DFT results

At the PET-OMat-S (machine-learned potential) level, InBSb2 [R3m, no. 160] shows a G_Hill of 15.67 GPa, a VRH Young's modulus of 42.18 GPa, a c11 of 57.85 GPa, a c12 of 25.18 GPa, a c13 of 50.98 GPa and a c33 of 99.36 GPa.
According to r2SCAN meta-GGA, half-Heusler VFeSb has a G_Hill of 68.65 GPa, a VRH Young's modulus of 182.1 GPa, a c11 of 312.7 GPa, a c12 of 105.8 GPa and a c44 of 51.87 GPa.
According to PET-OMAD-S+D3(BJ) (machine-learned potential), ordered CdS0.75Se0.25 [P3m1, no. 156] has a G_Hill of 14.54 GPa, a VRH Young's modulus of 40.49 GPa, a c11 of 83.69 GPa, a c12 of 56.41 GPa, a c13 of 47.17 GPa and a c33 of 94.83 GPa.
According to DFT (PBEsol), HgCd3S2Se2 [Pmm2, no. 25] has a G_Hill of 15.83 GPa, a VRH Young's modulus of 43.44 GPa, an isotropic Poisson ratio (VRH) of 0.372, a polycrystalline longitudinal sound velocity of 3.623 km/s and a vt (polycrystal) of 1.636 km/s.
At the PET-OMat-S (machine-learned potential) level, rock-salt TaC [Fm-3m] shows a G_Hill of 178.6 GPa, a VRH Young's modulus of 452.4 GPa, a c11 of 667.0 GPa, a c12 of 151.3 GPa and a c44 of 139.2 GPa. When TaC (Fm-3m) is measured, the shear modulus is 216 GPa (room-temperature experiment of Brown et al. 1966), the Young's modulus is 537 GPa (face-centered cubic), the C11 is 550 GPa (B1, single crystal, neutron data), the C12 is 150 GPa (B1, single crystal, neutron data) and the C44 is 153 GPa (B1, single crystal, ultrasonics).
According to rVV10, GeTe [Pnma, no. 62] has a G_Hill of 22.51 GPa, a VRH Young's modulus of 53.12 GPa and an isotropic Poisson ratio (VRH) of 0.180. Experimentally, GeTe (R3m) has a shear modulus of 23.4 GPa (ultrasonic pulse-echo time of flight) and a Young's modulus of 50.9 GPa (resonant ultrasound spectroscopy at room temperature). Experimentally, GeTe (rhombohedral, R3m) has a Poisson's ratio of 0.25 (ceramic, 300 K, derived from ultrasonic sound velocities).
According to DFT (PBEsol), ST12 C has a G_Hill of 500.5 GPa, a VRH Young's modulus of 1073 GPa, an energy relative to the P63/mmc phase of 854.8 meV atom⁻¹, an isotropic Poisson ratio (VRH) of 0.072 and an empirical Vickers hardness estimate of 75.58 GPa. When C (diamond, Fd-3m) is measured, the shear modulus is 532.6 GPa (single crystal, GHz-ultrasonic interferometry), the Young's modulus is 1000 GPa and the Poisson's ratio is 0.07 (indenter). When C (phase not stated) is measured, the Vickers hardness is 8000 kgf/mm², or 78.45 GPa.
At the SevenNet-l3i5 (machine-learned potential) level, RuCo2PtSi8 [P4/mmm, no. 123] (remark: doubtful: it relaxed to a cell whose proportions differ from the given one's by over 8%) shows a G_Hill of 33.26 GPa, a VRH Young's modulus of 93.48 GPa, a c11 of 201.4 GPa, a c12 of 127.6 GPa, a c13 of 157.3 GPa and a c33 of 204.2 GPa.
According to PET-OMat-S (machine-learned potential), ZrBrCl [P4/nmm, no. 129] has a G_Hill of 37.79 GPa, a VRH Young's modulus of 90.80 GPa, a c11 of 99.71 GPa, a c12 of 38.55 GPa, a c13 of 14.69 GPa and a c33 of 120.7 GPa.
At the DFT (PBE) level, CdHgZnTe3 [P3m1] (remark: doubtful) shows a G_Hill of 13.95 GPa, a VRH Young's modulus of 37.09 GPa, a c11 of 56.67 GPa, a c12 of 28.42 GPa, a c13 of 22.64 GPa and a c33 of 65.30 GPa.
According to SevenNet-0 (machine-learned potential), Pd has a G_Hill of 44.51 GPa, a VRH Young's modulus of 122.5 GPa, a c11 of 192.3 GPa, a c12 of 150.1 GPa, a c44 of 72.92 GPa and an isotropic Poisson ratio (VRH) of 0.376. In experiments on it, the shear modulus is 43.6 GPa (fcc), the Young's modulus is 115 GPa (fcc, 293 K, static), the C11 is 227.1 GPa (cubic, single crystal), the C12 is 173 GPa (fcc), the C44 is 71.37 GPa (single crystal, 293 K, ultrasonic) and the Poisson's ratio is 0.3893 (298 K, quasi-isotropic).
At the PET-OMat-S (machine-learned potential) level, HfZr2MoN4 [C2/m, no. 12] shows a G_Hill of 116.0 GPa, a VRH Young's modulus of 302.1 GPa, an isotropic Poisson ratio (VRH) of 0.302, a polycrystalline longitudinal sound velocity of 6.655 km/s, a vt (polycrystal) of 3.546 km/s and a ΘD (elastic) of 522.0 K.